Computed values

| Compound | Symmetry | System | Theory | Remark | Result | measured |
|---|---|---|---|---|---|---|
| trigonal Zr2TaC2 | P3m1 | - | r2SCAN meta-GGA | the magnetic order is undecided | largest atomic moment 0.12 μB; magnetisation 0.10 T; size of the spin polarisation at Fermi level 54 % | - |
| monoclinic Hf6P2N | C2/m | - | r2SCAN meta-GGA | - | shear modulus 94 GPa; Young's modulus 237 GPa | - |
| monoclinic Ti6C5 | C2/m | dilute limit of Rh doping | r2SCAN meta-GGA | - | heat of solution of Rh 1.61 eV; heat of solution of Rh at saturation 2.33 eV; change of volume by one atom of Rh -1.4 Å³ | - |
| trigonal W18Se35S | P3m1 | - | r2SCAN+rVV10 | - | calculated band gap 1.13 eV | - |
| orthorhombic PaZr2(001) slab | Cmcm | - | r2SCAN+rVV10 | - | surface energy 1.87 J/m² | - |
| triclinic Ca2Bi10O17 | P1 | Sc(Ca) | the study of a defect in DD-RSH-CAM (with r2SCAN+rVV10's lattice and size correction) | - | defect's donor level by DD-RSH-CAM, below the conduction-band bottom 0.86 eV; defect's acceptor level by DD-RSH-CAM, above the valence-band top 3.46 eV; defect's deepest level by DD-RSH-CAM, from the nearer band edge 0.86 eV | - |
| orthorhombic Mg5Al2(101) slab | Ibam | - | r2SCAN meta-GGA | - | work function 3.87 eV | - |
| rhombohedral NaBa3BiO6 | R-3c | - | the study of doping limits (r2SCAN, against HSE06's band edges) | - | n-type doping limit below the conduction-band bottom -0.06 eV; p-type doping limit above the valence-band top 0.91 eV | - |
| trigonal CaMg2Sb2(0001) slab | P-3m1 | - | r2SCAN meta-GGA | - | surface energy 0.57 J/m² | - |
| ZnWO4 | P2/c | - | r2SCAN+U | - | shear modulus 57 GPa; Young's modulus 154 GPa | - |
| cubic CrAl7 | Fm-3m | - | r2SCAN meta-GGA | - | density 3.21 g/cm³; energy above competing phases 43 meV/atom; cohesive energy 3.64 eV/atom; states at Fermi level 0.39 per eV per atom | CrAl7 (orthorhombic): density 3.027 g/cm³ (X-ray) |
| orthorhombic ZrMnNi | Amm2 | - | r2SCAN meta-GGA | - | volume 15.2 Å³ per atom | - |
| monoclinic DyMg4O(BO3)3 | Cm | - | the Hubbard-I limit (on PBEsol, with multiplets scaled to measurement) | - | f ion's valence in the Hubbard-I limit 3; energy to bring an electron from the filled bands into the f shell, in the Hubbard-I limit 5.6 eV | - |
| monoclinic YTa3N6 | P21/m | - | r2SCANh | - | calculated least direct gap 1.38 eV; calculated band gap with spin-orbit coupling 1.36 eV; density 10.53 g/cm³; energy above competing phases 57 meV/atom | - |
| triclinic Hg8Cd7WTe8S8 | P1 | - | HSE06 hybrid DFT | - | calculated band gap 0.62 eV | - |
| ε-Bi2O3 | - | Li(i) | the study of a defect (r2SCAN, against HSE06's band edges) | - | defect's formation energy in mid-gap, under the growth that favours it 0.19 eV; interstitial's formation energy in mid-gap, from its element -1.93 eV | - |
| monoclinic Y12Bi3PO28 | C2/m | - | r2SCANh | - | volume 13.2 Å³ per atom | - |
| tetragonal PtAg8 | I4/mmm | - | r2SCAN meta-GGA | - | net moment 0.00 μB per atom | - |
| tetragonal La4Bi3Te | I4/mmm | - | r2SCAN+rVV10 | - | density 7.62 g/cm³; energy above competing phases -1 meV/atom; cohesive energy 4.85 eV/atom; states at Fermi level 0.30 per eV per atom | - |
| tetragonal In2AsSe(100) slab | P4/mmm | - | r2SCAN meta-GGA | - | surface energy 0.45 J/m² | - |
| orthorhombic Zr2CuGe4 | Cmcm | - | r2SCAN meta-GGA | - | elongation of the equilibrium shape 1.07; flatness of the equilibrium shape 1.054; share of the equilibrium shape on its main form of face 25 %; mean surface energy of the equilibrium shape 1.43 J/m²; formation energy of a 5 nm particle -0.368 eV per atom; sphericity of the equilibrium shape 0.94 | - |
| rhombohedral Na2SiTeO6 | R3 | - | G0W0 with the Bethe-Salpeter equation (from r2SCAN) | - | energy of the lowest direct exciton by G0W0 and the Bethe-Salpeter equation 5.54 eV; calculated binding energy of the exciton that the optical gap counts 1.19 eV | - |
| orthorhombic Ba4Mn3O10 | Cmce | - | HSE06 hybrid DFT | - | calculated least direct gap 3.78 eV; density 6.13 g/cm³; energy above competing phases -8 meV/atom | - |
| triclinic Sr7Mn4InSb4O24 | P1 | - | HSE06 hybrid DFT | - | calculated band gap 0.95 eV | - |